First-principles data

DFT-PBEsol run on LiTi8O13 (R-3), under 4 GPa pressure finished: a = 7.609 Å, unit cell dimension c = 13.81 Å, mass density = 4.303 g/cm^3, average nearest-neighbor distance ⟨dNN⟩ = 1.962 Å, shortest Li–neighbor distance in the first coordination shell = 2.724 Å, maximum distance from Li to its first-shell neighbors = 3.428 Å
r2SCAN+D3(BJ) run on TaSn3Se8 (P2/m) finished: a = 6.187 Å, length of lattice vector b = 3.727 Å, unit cell dimension c = 13.43 Å, mass density = 6.266 g/cm^3, average nearest-neighbor distance ⟨dNN⟩ = 2.649 Å, interaxial angle β in the conventional cell = 90.54 deg
DFT-PBE run on C49 TiSi2, uniaxially strained by +2% along [010] finished: a = 3.533 Å, length of lattice vector b = 13.83 Å, unit cell dimension c = 3.570 Å, mass density = 3.963 g/cm^3, average nearest-neighbor distance ⟨dNN⟩ = 2.501 Å, shortest Ti–neighbor distance in the first coordination shell = 2.591 Å; vs experiment: TiSi2 (Cmcm): a = 3.55, b = 13.49, c = 3.55 Å (film, X-ray diffraction, on the paper's own axes); unstrained TiSi2 (C49, Cmcm): density 3.9 g/cm³
DFT (r2SCAN) run on Ti8CN3 (P2/m) finished: a = 4.967 Å, length of lattice vector b = 3.055 Å, unit cell dimension c = 9.907 Å, mass density = 4.827 g/cm^3, average nearest-neighbor distance ⟨dNN⟩ = 2.079 Å, interaxial angle β in the conventional cell = 90.02 deg
DFT-PBEsol run on WMoN2 (P63/mmc), +0.8% biaxial strain in the (0001) plane finished: a = 2.854 Å, unit cell dimension c = 11.38 Å, mass density = 12.74 g/cm^3, average nearest-neighbor distance ⟨dNN⟩ = 2.165 Å, shortest W–neighbor distance in the first coordination shell = 2.200 Å, maximum distance from W to its first-shell neighbors = 2.200 Å
PBE+D3(BJ) run on SrPbAsI (Pmm2) finished: a = 4.343 Å, length of lattice vector b = 5.021 Å, unit cell dimension c = 8.311 Å, mass density = 4.550 g/cm^3, average nearest-neighbor distance ⟨dNN⟩ = 2.942 Å
DFT-PBE run on SnGeS2TeSe, nanosheet, in-plane uniaxial ε = +3%, ⊥ shortest lattice translation finished: a = 3.624 Å, length of lattice vector b = 13.37 Å, average nearest-neighbor distance ⟨dNN⟩ = 2.585 Å, geometric thickness (center to center of the outermost atoms) = 3.914 Å, shortest Te–neighbor distance in the first coordination shell = 2.849 Å, maximum distance from Te to its first-shell neighbors = 2.967 Å
DFT-PBE run on CaLu2ZrCu4 (R-3m), uniaxially strained by +1.5% along [0001] finished: a = 4.760 Å, unit cell dimension c = 24.25 Å, mass density = 7.701 g/cm^3, average nearest-neighbor distance ⟨dNN⟩ = 2.843 Å, shortest Zr–neighbor distance in the first coordination shell = 2.789 Å, maximum distance from Zr to its first-shell neighbors = 2.873 Å
DFT-PBE run on HfPtSi (F-43m) finished: a = 6.096 Å, mass density = 11.78 g/cm^3, average nearest-neighbor distance ⟨dNN⟩ = 2.640 Å, shortest Hf–neighbor distance in the first coordination shell = 2.640 Å, maximum distance from Hf to its first-shell neighbors = 2.640 Å
DFT-PBEsol run on PtNiGe2 (Pmc2_1), uniaxially strained by -2.4% along [010] finished: a = 3.595 Å, length of lattice vector b = 5.830 Å, unit cell dimension c = 5.547 Å, mass density = 11.40 g/cm^3, average nearest-neighbor distance ⟨dNN⟩ = 2.393 Å, shortest Ge–neighbor distance in the first coordination shell = 2.374 Å
PBE+U run on Tl2FeNiO4 (C2/c) finished: a = 9.436 Å, length of lattice vector b = 9.557 Å, unit cell dimension c = 6.648 Å, interaxial angle β in the conventional cell = 133.4 deg
DFT-PBEsol run on CoNiSi2 (P21) finished: a = 4.413 Å, length of lattice vector b = 4.421 Å, unit cell dimension c = 4.423 Å, mass density = 6.689 g/cm^3, average nearest-neighbor distance ⟨dNN⟩ = 2.318 Å, interaxial angle β in the conventional cell = 90.24 deg
DFT-PBEsol run on LiFeS2O8 (C2/m) finished: a = 7.915 Å, length of lattice vector b = 5.200 Å, unit cell dimension c = 6.636 Å, mass density = 3.104 g/cm^3, average nearest-neighbor distance ⟨dNN⟩ = 1.556 Å, interaxial angle β in the conventional cell = 93.22 deg
DFT (r2SCAN) run on Si11C (Pm), +1% (001) biaxial strain finished: a = 6.519 Å, length of lattice vector b = 3.757 Å, unit cell dimension c = 9.097 Å, mass density = 2.392 g/cm^3, average nearest-neighbor distance ⟨dNN⟩ = 2.211 Å, shortest Si–neighbor distance in the first coordination shell = 1.941 Å
DFT (r2SCAN) run on ordered Hf0.5Ti0.5B2 (P6/mmm) finished: a = 3.083 Å, unit cell dimension c = 6.709 Å, mass density = 8.106 g/cm^3, average nearest-neighbor distance ⟨dNN⟩ = 2.002 Å, shortest B–neighbor distance in the first coordination shell = 1.780 Å, maximum distance from B to its first-shell neighbors = 1.780 Å
DFT-PBE run on Dy7Fe4Sn13 (P4/m) finished: a = 11.23 Å, unit cell dimension c = 4.489 Å
DFT-PBEsol run on TiSiO4 (Fmmm) finished: a = 5.463 Å, length of lattice vector b = 13.16 Å, unit cell dimension c = 14.10 Å, mass density = 1.833 g/cm^3, average nearest-neighbor distance ⟨dNN⟩ = 1.680 Å
DFT-PBE run on MoAl2 (I4_1/amd), +2% (001) biaxial strain finished: a = 3.977 Å, unit cell dimension c = 23.52 Å, mass density = 5.353 g/cm^3, average nearest-neighbor distance ⟨dNN⟩ = 2.648 Å, shortest Mo–neighbor distance in the first coordination shell = 2.646 Å, maximum distance from Mo to its first-shell neighbors = 3.069 Å
PBE+D3(BJ) run on Mo3ReS5Se3 (Cm), +2.4% biaxial strain in the (100) plane finished: a = 25.06 Å, length of lattice vector b = 3.249 Å, unit cell dimension c = 5.646 Å, mass density = 6.459 g/cm^3, average nearest-neighbor distance ⟨dNN⟩ = 2.434 Å, shortest Mo–neighbor distance in the first coordination shell = 2.403 Å
DFT-PBE run on Mn7CrP2As4 (Cm) finished: a = 13.11 Å, length of lattice vector b = 3.331 Å, unit cell dimension c = 8.797 Å, interaxial angle β in the conventional cell = 100.1 deg
PBE+U run on SrMnGe2O7 (Cmcm) finished: a = 5.469 Å, length of lattice vector b = 15.77 Å, unit cell dimension c = 7.310 Å
DFT-PBEsol run on CdSnS2 (I4/mcm) (remark: doubtful) finished: a = 8.307 Å
DFT-PBE run on Ho3CdNiS7 (P63) finished: a = 9.692 Å, unit cell dimension c = 6.127 Å
DFT-PBEsol run on TiGaSb (Fdd2) finished: a = 5.260 Å, length of lattice vector b = 9.202 Å, unit cell dimension c = 8.909 Å, mass density = 7.373 g/cm^3, average nearest-neighbor distance ⟨dNN⟩ = 2.732 Å, shortest Ti–neighbor distance in the first coordination shell = 2.720 Å